Simulation summary

macedonite (PbTiO3) was studied in PBEsol, where its density equals 7.997 g/cc, its average distance from each atom to its closest neighbor equals 1.999 Å, its lattice parameter a equals 3.875 Å, its unit cell dimension c equals 4.190 Å and its closest interatomic contact involving lead equals 2.509 Å. Experiment gives it a density of 7.9 g/cm³ (single crystal) and a = 3.902, c = 4.143 Å (tetragonal perovskite).

Within PBEsol, WMoSe4 (P-3m1, No. 164) (remark: doubtful: it includes the strain energy of another functional's geometry) is found to have an enthalpy of formation of -0.66 eV/atom.

V2Ag4GaSi (R-3m, No. 166) was studied in PBEsol, where its D(E) averaged from about 0.2 eV below to about 0.2 eV above E_F equals 0.951 states/eV per atom, its spin polarisation near the Fermi level equals 65.88 % and its largest local magnetic moment (spin contribution) equals 2.183 μB.

MgZn5O6 (Cm) was studied in SevenNet-0 (machine-learned potential), where its modulus of rigidity (Hill average) equals 40.56 GPa and its Young's modulus (Voigt–Reuss–Hill average) equals 110.3 GPa.

Within PBEsol, AgBSi (P63/mmc) (at 10 GPa) is found to have a lattice parameter a of 3.378 Å, a unit cell dimension c of 7.733 Å, a density of 6.378 g/cc, an average distance from each atom to its closest neighbor of 2.216 Å, a minimum distance from Si to its nearest neighbors of 1.950 Å and a largest Si–ligand distance in the first coordination shell of 1.950 Å.

LaIrGe (I41md, No. 109) (-0.8% uniaxial strain along [001]) was studied in r2SCAN, where its average strain perpendicular to the loading direction equals 0.334 %.

GeSi3O8 (C2, No. 5) (+4.5% biaxial strain in the (001) plane) was studied in rigid-ion Morse (force field), where its atomic volume equals 16.8 A^3/atom.

Within r2SCAN, Al3Ga3N4As2 (Amm2, No. 38) (at 10 GPa) is found to have a D(E) averaged from about 0.4 eV below to about 0.4 eV above E_F of 0.196 states/eV per atom.

Within r2SCAN, ScTaC2 (R-3m, No. 166) (+1.6% biaxial strain in the (0001) plane, other dimensions held) is found to have a D(E) averaged from about 0.2 eV below to about 0.2 eV above E_F of 0.129 states/eV per atom, a ΔE vs. the undeformed cell of 11.35 meV/atom and a mean in-plane stress (negative in compression) of 9.322 GPa.

Within PBEsol, Cs2SrV4O12 (P4/mmm, No. 123) (at 6 GPa) is found to have a min. optical phonon freq. at Γ (imag. as negative) of -72.58 cm-1, a mean high-frequency relative permittivity of 3.536, a mean long-wavelength refractive index of 1.881 and a birefringence (n_e − n_o) of -0.016.

TaW (Cmmm, No. 65) (-1.5% uniaxial strain along [010]) was studied in r2SCAN, where its largest W–ligand distance in the first coordination shell equals 2.796 Å and its average strain perpendicular to the loading direction equals 0.558 %.

In2AsSb (P3m1, No. 156) was studied in PBEsol, where its density equals 5.641 g/cc, its average distance from each atom to its closest neighbor equals 2.688 Å, its lattice parameter a equals 4.448 Å, its unit cell dimension c equals 7.325 Å and its mean distance d_avg of the 4 nearest atoms from the In site equals 2.733 Å.

Within EAM (force field), TiW2 (Cmmm, No. 65) (+0.75% biaxial strain in the (001) plane) is found to have a ΔE vs. the undeformed cell of 2.436 meV/atom and a mean in-plane stress (negative in compression) of 3.121 GPa.

Within LDA, LiNbO3 (C2/m) (+1.6% uniaxial strain along [010]) is found to have a CBM effective mass of 1.28 m_e.

Within PBEsol, PbHgSSe (R3m) is found to have an atomic volume of 24.1 A^3/atom.

V2SiGe (Pmmm, No. 47) was studied in LDA (remark: doubtful), where its average electron speed at the Fermi level equals 4.063 10⁵ m/s.

Within PET-MAD-S 1.6 (machine-learned potential), TiSiO4 (Cmmm, No. 65) (+3% biaxial strain in the (001) plane) is found to have a ΔE vs. the undeformed cell of 20.79 meV/atom and a mean in-plane stress (negative in compression) of 11.40 GPa.

CdSiBi2 (P-4m2) was studied in PBE, where its min. optical phonon freq. at Γ (imag. as negative) equals 24.07 cm-1.

Nb3Co3SnGeSi2 (Pm, No. 6) (+1% uniaxial strain along [100]) was studied in PBEsol, where its D(E) averaged from about 0.2 eV below to about 0.2 eV above E_F equals 0.872 states/eV per atom, its ΔE vs. the undeformed cell equals 0.572 meV/atom and its σ (uniaxial, tension positive) equals 0.775 GPa.

Within LDA, Y2BAlN4 (Pmm2, No. 25) is found to have a D(E) averaged from about 0.2 eV below to about 0.2 eV above E_F of 0.043 states/eV per atom.

Within PBE, TaNbP2 (Imm2, No. 44) (+0.8% biaxial strain in the (001) plane) (remark: without LO-TO splitting) is found to have a highest optical phonon frequency at Γ of 388 cm-1.

Within r2SCAN, baddeleyite-type HfO2 is found to have a computed min. direct gap of 4.665 eV. In experiments on HfO2 (P21/c), the smallest direct gap is 5.61 eV (monoclinic, powder, 300 K, diffuse reflectance).

LiBiO3 (R3c, No. 161) was studied in MACE-MPA-0 (machine-learned potential), where its bulk modulus B equals 80 GPa.

Sr2HfZrO6 (P4/mmm, No. 123) was studied in PBE, where its density equals 6.253 g/cc, its average distance from each atom to its closest neighbor equals 2.245 Å, its lattice parameter a equals 4.156 Å, its unit cell dimension c equals 8.315 Å and its mean distance d_avg of the 12 nearest atoms from the Sr site equals 2.939 Å.

Within PBE+U, RbMnSb (P4/nmm, No. 129) is found to have an atomic volume of 33.8 A^3/atom. Measurements on it find a volume of 31.60 Å³/atom (diffraction).

MgCuO2 (I41/amd, No. 141) was studied in PBEsol, where its enthalpy of formation equals -1.66 eV/atom.

Within r2SCAN, Ca2NiAl3O8 (P21, No. 4) is found to have a net magnetization of 0.21 μB/atom.

Within PBE0, Au2ZnGeS4 (I-42m, No. 121) (at 6 GPa) is found to have a computed min. direct gap of 1.516 eV.

Within r2SCAN, Hf3GeO8 (Cmmm, No. 65) is found to have an atomic volume of 10.3 A^3/atom.

HfTaSe4 (P-3m1) was studied in r2SCAN+rVV10, where its D(E) averaged from about 0.2 eV below to about 0.2 eV above E_F equals 0.365 states/eV per atom.

Li3In (I4/mmm, No. 139) (at 6 GPa) was studied in PBEsol, where its atomic volume equals 15.0 A^3/atom.

Within LDA, zinc-blende InP (-3% biaxial strain in the (001) plane) is found to have a computed min. direct gap of 0.262 eV. Experimentally, unstrained InP (zincblende, F-43m) has a band gap of 1.34 eV (300 K, direct).